Calculated properties

| Compound | Space group | Case | Functional | Remark | Result | measured |
|---|---|---|---|---|---|---|
| SrAgAuGe | Pmmn | - | r2SCAN | - | net spin moment 0.00 μB per atom | - |
| Mg₅CBi₂ | I4̄m2 | - | r2SCAN+rVV10 | - | calculated density 5.18 g/cm³; ΔE vs. competing phases 68 meV/atom; cohesive energy 2.86 eV per atom; density of states at the Fermi level 0.11 per eV per atom | - |
| ScCr3As3 | C2/m | - | r2SCAN+rVV10 | the magnetic order is undecided | net spin moment 0.64 μB per atom | - |
| PtSiO₄ | P3̄ | - | r2SCAN | - | net spin moment 0.00 μB per atom | - |
| HoCdMnScO₆ | Pm | - | r2SCAN+U | - | cell volume per atom 11.2 Å³ per atom | - |
| Ag₂InGe | Pmma | - | r2SCAN | - | calculated density 8.21 g/cm³; ΔE vs. competing phases 103 meV/atom; cohesive energy 2.94 eV per atom; density of states at the Fermi level 0.24 per eV per atom | - |
| Mn₂B₅(101̄0) | P6₃/mmc | without spin polarization | PBEsol | - | surface formation energy 3.31 J m⁻² | - |
| ScSbS₃ | Pnma | - | r2SCAN+rVV10 | - | calculated density 3.80 g/cm³; ΔE vs. competing phases 1 meV/atom; cohesive energy 4.51 eV per atom | - |
| Al₂Sb₃F₁₅ | P31m | - | diffusion Monte Carlo on cohesion (with LDA's fixed nodes, against r2SCAN) | - | cohesive energy correction ΔE_coh from diffusion quantum Monte Carlo 0.02 eV per atom | - |
| AgCuCdGeSe₄ | I4̄ | - | r2SCAN+rVV10 | - | heat of formation -0.37 eV per atom | - |
| VO2(B) | C2/m | - | HSE06 | the magnetic order is undecided | site magnetic moment (max.) 0.80 μB; J_s 0.00 T; energy gain of the FM state over the most stable alternative spin configuration -1 meV per magnetic atom | - |
| CdZn₃Si₄As₈ | P1 | - | a photovoltaic cell's simulation (drift-diffusion, with HSE06's gap and AMSET on r2SCAN's bands) | - | optical-to-electrical conversion efficiency under 638 nm laser irradiation 41.4 %; FF under 638 nm laser irradiation 79 %; J_sc/P_in (638 nm laser) 461 mA/W; V_oc under 638 nm laser irradiation 1.14 V | - |
| AlZrMoS₅ | R3̄m | - | r2SCAN+rVV10 | the magnetic order is undecided | site magnetic moment (max.) 0.10 μB; J_s 0.01 T; absolute value of the spin polarization at E_F 67 % | - |
| LaCoO₃ | C2/c | - | HSE06 | - | heat of formation -2.46 eV per atom | LaCoO3 (R-3c): formation enthalpy = -1232 kJ/mol (powder, 298.15 K, acid solution calorimetry) |
| La₂Pa₂O₇ | Fd3̄m | - | r2SCAN | - | heat of formation -3.82 eV per atom | - |
| NiAs-type CrSe(213̄0) | - | - | r2SCAN+rVV10 | - | surface formation energy 0.79 J m⁻² | - |
| FeNiSb | F4̄3m | double counting: fixed, bands: r2scan, kelvin: 600 | r2SCAN+DMFT at 600 K with a fixed double counting | - | proportion of states on the magnetic ions at the poorer edge of the DMFT band gap, defined as 0 if the gap is absent or set by a broad band 0.00 %; site-averaged persistent magnetic moment μ_Fe in DMFT 2.61 μB | - |
| CuInSn₂SiN₄ | P2₁/c | - | r2SCAN+rVV10 | - | heat of formation -0.29 eV per atom | - |
| FeHfZrS5 | C2/m | - | r2SCAN+rVV10 | - | cell volume per atom 20.4 Å³ per atom | - |
| In₃N | P3m1 | - | r2SCAN | - | heat of formation -0.02 eV per atom | - |
| Ta3Fe2Si | Cmcm | - | r2SCAN | the magnetic order is undecided | site magnetic moment (max.) 1.94 μB; J_s 0.00 T; absolute value of the spin polarization at E_F 0.00 %; energy gain of the FM state over the most stable alternative spin configuration -4 meV per magnetic atom | - |
| LaMgCu₄(100) | F4̄3m | - | r2SCAN | - | surface formation energy 1.17 J m⁻² | - |
| VO | Pmmn | (101) surface | r2SCAN | - | IP 1.98 eV | - |
| V2MoO4 | Cc | - | r2SCAN+U | - | heat of formation -2.12 eV per atom | - |
| SrAg₃GaSe₄ | I222 | - | r2SCAN | - | heat of formation -0.78 eV per atom | - |
| Al2Sn2O5 | P2/c | - | r2SCAN+rVV10 | - | net spin moment 0.00 μB per atom | - |
| Mg3O2Se | Imm2 | - | r2SCAN+rVV10 | - | heat of formation -2.43 eV per atom | - |
| CaCu2O2 | I41/amd | - | r2SCANh | - | computed smallest direct gap 2.48 eV; calculated density 5.08 g/cm³; ΔE vs. competing phases 58 meV/atom | - |
| Co₂Pd₅TlAs₂ | I4/mmm | - | r2SCAN | - | compression modulus 128 GPa | - |
| Zn₂Al₂PN₅ | P2₁ | - | r2SCAN+rVV10 | - | heat of formation -1.05 eV per atom | - |
| SiF₄(211) | I4̄3m | - | r2SCAN+rVV10 | - | surface formation energy 0.12 J m⁻² | - |
| Ta4Co8CuAl3 | Pm-3m | - | r2SCAN | - | compression modulus 206 GPa | - |